CsC4O3SF9 (P21): calculated and measured properties

Volume: calculated: r2SCAN+rVV10 14 Å³/atom | experiment: 14.69 Å³/atom (173 K, diffraction)